Computed values

With r²SCAN, we obtain for CuSc7S6 in R-3 an atomic volume of 17.8 Å³/atom.

With HSE06, we obtain for Sc2V6O9 in C2/m an atomic volume of 10.5 Å³/atom.

Calculations on Tl2BaSiS4 in P21/c with r²SCAN+rVV10 yield an atomic volume of 27.1 Å³/atom.

With r²SCAN+rVV10, we obtain for Cs2CaSnI6 in P21/c an atomic volume of 45.1 Å³/atom.

Calculations on Cu2BeSiTe3Se in P1 with r²SCAN yield an atomic volume of 23.6 Å³/atom.

With r²SCAN+rVV10, we obtain for Be3TeSe2 in P3m1 an atomic volume of 18.8 Å³/atom.

Calculations on Gd2RhAg in P4/mmm with r²SCAN yield an atomic volume of 22.4 Å³/atom.

Calculations on Sr2Ho3Ir4Si10 in P4/mbm with r²SCAN yield an atomic volume of 18.5 Å³/atom.

Experiment gives CoP (Pnma) a volume of 11.66 Å³/atom (diffraction). Calculations on CoP (cobalt monophosphide) in Pnma with r²SCAN yield an atomic volume of 11.3 Å³/atom.

With HSE06, we obtain for SnMo3O8 in P3m1 an atomic volume of 11.2 Å³/atom.

Calculations on Ba2Ru3Ga8 in Cmmm with r²SCAN yield an atomic volume of 21.6 Å³/atom.

Calculations on Sc4ZrN5 in P63/mmc with r²SCAN yield an atomic volume of 11.5 Å³/atom.